Calculations on ordered Mg0.5Zn0.5O (P3m1) (P3m1-ordered, unlike-pair fraction 50%) with DFT (PBEsol) yield an a of 3.264 Å, a cell parameter along the c axis of 15.37 Å, a mass per unit volume of 4.273 g/cm^3 and a ⟨d_NN⟩ of 1.971 Å. Calculations on CsYHgSe3 (Cmcm) (under biaxial strain of +1% in the (001) plane) with r2SCAN meta-GGA yield an a of 4.316 Å, a lattice parameter b of 16.31 Å, a cell parameter along the c axis of 11.09 Å, a mass per unit volume of 5.609 g/cm^3, a ⟨d_NN⟩ of 2.866 Å and a shortest Hg nearest-neighbour distance of 2.599 Å. Experiment gives CsYHgSe3 (Cmcm) a = 4.223, b = 15.839, c = 10.997 Å (153 K, diffraction, on the paper's own axes). Experiment gives unstrained CsYHgSe3 (orthorhombic, Cmcm) a density of 5.954 g/cm³ (calculated from X-ray cell). With DFT (PBEsol), we obtain for Ce2Ru3Pt3B4 (P6/mmm) (-0.75% strain applied along the [0001] axis) an a of 5.672 Å, a cell parameter along the c axis of 5.777 Å, a mass per unit volume of 12.50 g/cm^3, a ⟨d_NN⟩ of 2.260 Å, a shortest Ce nearest-neighbour distance of 2.702 Å and a maximum distance from Ce to its first-shell neighbors of 2.702 Å. Calculations on CsMnP (P4/nmm) (no spin) with DFT (PBEsol) yield an a of 3.891 Å, a cell parameter along the c axis of 11.88 Å, a mass per unit volume of 4.040 g/cm^3 and a ⟨d_NN⟩ of 2.632 Å. As measured, CsMnP (P4/nmm) has a = 4.28 Å (powder, 5 K, neutron diffraction). With r2SCAN meta-GGA, we obtain for PtTa4C4Sn (P3m1) an a of 3.590 Å, a cell parameter along the c axis of 14.20 Å, a mass per unit volume of 11.38 g/cm^3 and a ⟨d_NN⟩ of 2.145 Å. With PBE+D3(BJ), we obtain for ordered GaSe0.5S0.5 (P3m1) an a of 3.692 Å, a cell parameter along the c axis of 31.40 Å, a mass per unit volume of 4.487 g/cm^3, a ⟨d_NN⟩ of 2.417 Å, a shortest S nearest-neighbour distance of 2.378 Å and a maximum distance from S to its first-shell neighbors of 2.381 Å. Calculations on trigonal Te (P3121) (-2% uniaxial strain along [11-20]) with PBE+D3(BJ) yield an a of 4.304 Å, a cell parameter along the c axis of 6.010 Å, a mass per unit volume of 6.677 g/cm^3, a ⟨d_NN⟩ of 2.919 Å, a shortest Te nearest-neighbour distance of 2.917 Å and a maximum distance from Te to its first-shell neighbors of 2.922 Å. When unstrained Te (P3121) is measured, a = 4.45, c = 5.93 Å (298 K). When unstrained Te (hexagonal-rhombohedral, P3121) is measured, the density is 6.25 g/cm³. With DFT (PBEsol), we obtain for ZrPtSi2 (Pmc21) (-2% strain applied along the [010] axis) an a of 3.087 Å, a lattice parameter b of 6.781 Å, a cell parameter along the c axis of 6.184 Å, a mass per unit volume of 8.785 g/cm^3, a ⟨d_NN⟩ of 2.545 Å and a shortest Si nearest-neighbour distance of 2.461 Å. Calculations on Fe4AsP (P21/m) (spins ferromagnetic) with DFT (PBE) yield an a of 6.541 Å, a lattice parameter b of 3.588 Å, a cell parameter along the c axis of 6.925 Å, a mass per unit volume of 7.516 g/cm^3, a ⟨d_NN⟩ of 2.275 Å and a cell angle beta (conventional cell) of 116.5 °. Calculations on Cd5S2Se2Te (I-4m2) (-4.5% uniaxial strain along [001]) with DFT (PBEsol) yield an a of 4.382 Å, a cell parameter along the c axis of 28.68 Å, a mass per unit volume of 5.498 g/cm^3, a ⟨d_NN⟩ of 2.599 Å, a shortest Se nearest-neighbour distance of 2.629 Å and a maximum distance from Se to its first-shell neighbors of 2.633 Å. Calculations on LiSr2Ge3 (Pnnm) with DFT (PBEsol) yield an a of 11.01 Å, a lattice parameter b of 11.73 Å, a cell parameter along the c axis of 4.562 Å, a mass per unit volume of 4.508 g/cm^3, a ⟨d_NN⟩ of 2.770 Å and a shortest Li nearest-neighbour distance of 2.763 Å. Calculations on ordered W0.5Mo0.5Te2 (Cm) (at a pressure of 4 GPa) with PBE+D3(BJ) yield an a of 13.38 Å, a lattice parameter b of 3.454 Å, a cell parameter along the c axis of 5.983 Å, a mass per unit volume of 9.602 g/cm^3, a ⟨d_NN⟩ of 2.698 Å and a shortest Te nearest-neighbour distance of 2.695 Å.